Simulation summary

Q: What does r2SCAN give for monoclinic ordered Si0.5Ge0.125Sn0.375 (space group P2)?
A: The smallest first-neighbour distance of germanium is 2.467 Å and the longest Ge–neighbour distance in the first coordination sphere is 2.621 Å.

Task: estimate the r2SCAN+rVV10 result for a sheet of TaWS3Se.
Answer: computed energy gap 0.00 eV

Q: What does MACE-MPA-0 (machine-learned potential) give for tetragonal ordered Mo0.5W0.5B (space group I41md)?
A: The volume per atom is 10.5 Å³ per atom.

Task: estimate the MACE-MPA-0 (machine-learned potential) result for ZnSnO3 (space group R32).
Answer: frequency of the lowest Γ-point optical mode (negative values denote imaginary frequencies) 85.43 cm-1

Task: estimate the MACE-MPA-0 (machine-learned potential) result for YAlBN3 (space group P3m1) (remark: without LO-TO splitting).
Answer: highest Γ-point phonon frequency 978 cm-1

Task: estimate the AM05 result for hexagonal MoGe (space group P6/mmm).
Answer: density of states within about 0.2 eV of the Fermi energy 0.579 states/eV per atom

Task: estimate the PBEsol result for hexagonal InAu2 (space group P63/mmc).
Answer: formation energy per atom -0.11 eV/atom

As measured, unstrained P (orthorhombic A17 black phosphorus, Cmce) has a highest zone-centre phonon of 467 cm⁻¹ (Raman).
Q: What does optB86b-vdW give for orthorhombic P (space group Cmce) (+2.4% biaxial strain in the (010) plane) (remark: without LO-TO splitting)?
A: The highest Γ-point phonon frequency is 436 cm-1.